Simulation summary

Task: estimate the HSE06@PBE result for O7P2Si (P63/m) (biaxial ε∥ = -1.5%, (0001) plane).
Answer: calculated minimum direct energy gap 8.239 eV

Q: What does HSE06@PBE give for AlGaInN3 (Cm)?
A: The calculated minimum direct energy gap is 2.329 eV.

Task: estimate the PW91 result for C2PtRb2 (P-3m1).
Answer: calculated minimum direct energy gap 1.197 eV

Q: What does PBEsol give for MgGeN2 (P3m1)?
A: The calculated minimum direct energy gap is 0.191 eV.
Experiment gives MgGeN2 (Pna21) a band gap of 4.28 eV (film, optical transmittance).